First-principles data

trigonal MgCd2ZnS4 in P3m1, Sb-on-Zn substitution (Sb(Zn)), 1 in every 4 substituted by PBEsol → substitution energy 2.69 eV
tetragonal WO3(100) surface in P4/ncc, 13.2 Å thin film by PBEsol → theoretical band gap 1.12 eV [expt.: bulk WO3 (P21/c): band gap = 2.62 eV]
W3Ni in Pm-3m, (111) surface, 11.2 Å film by PBEsol → density of states within about 0.2 eV of the Fermi level 0.957 states/eV per atom
orthorhombic WMoSSe3 in Pmn21, nanosheet, 3 monolayers by PBE+D3(BJ) → theoretical band gap 0.78 eV
Ag in Fm-3m, (110) surface, 8.6 Å film by rev-vdW-DF2 → density of states at the Fermi level 0.320 states/eV per atom
rhombohedral HgIn(11-20) surface in R-3m, 9.3 Å thin film by PBE → mean distance to the nearest neighbour 3.082 Å, distance between the film's outermost nuclei 7.514 Å, shortest distance between two atoms 3.048 Å
monoclinic PbMg2I3Br3 in Pm by PBE+D3(BJ) → density 4.939 g/cm³, mean distance to the nearest neighbour 2.879 Å, lattice constant a 7.036 Å, lattice constant b 4.118 Å, lattice constant c 20.43 Å, β of the conventional cell 95.62 °
orthorhombic NbWMo(010) surface in Fmm2, 11.3 Å thin film by PBEsol → density of states within about 0.2 eV of the Fermi level 0.714 states/eV per atom
K2PdCl6 in Fm-3m, (111) surface, 17.2 Å film by r2SCAN (remark: doubtful: it includes the strain energy of another functional's geometry) → surface energy 0.10 J/m2
tetragonal Ag2NiSn in P4/nmm by r2SCAN → density of states within about 0.4 eV of the Fermi level 0.420 states/eV per atom
trigonal Hf2TiNb3N6 in P3m1, C-on-N substitution (C(N)) (site 1 of 6), 1 in every 24 substituted by r2SCAN → density of states within about 0.4 eV of the Fermi level 0.286 states/eV per atom
ScIn2GaO6 in R3 by SevenNet-0 (machine-learned potential) → volume 12.1 Å³/atom
Mg5Ge in R32, neutral Mg vacancy (next to 2 Ge and 10 Mg), 24-atom cell by LDA → density of states within about 0.4 eV of the Fermi level 0.419 states/eV per atom
trigonal ordered Sc0.5In0.5N in P3m1 by r2SCAN+D3(BJ)-ATM → elastic constant C33 162.3 GPa, elastic constant C44 53.70 GPa, Poisson's ratio (Hill average) 0.345, longitudinal speed of sound in a polycrystal 6.336 km/s, transverse speed of sound in a polycrystal 3.082 km/s, elastic Debye temperature 419.7 K
In5GaAs3Sb3 in Pm by PET-MAD-S 1.6 (machine-learned potential) → bulk modulus 50 GPa
tetragonal HfO2(100) surface in P42/nmc, 7.1 Å thin film by HSE06@PBE → theoretical smallest direct gap 5.566 eV [expt.: bulk HfO2 (monoclinic, P21/c): smallest direct gap = 5.61 eV (powder, 300 K, diffuse reflectance)]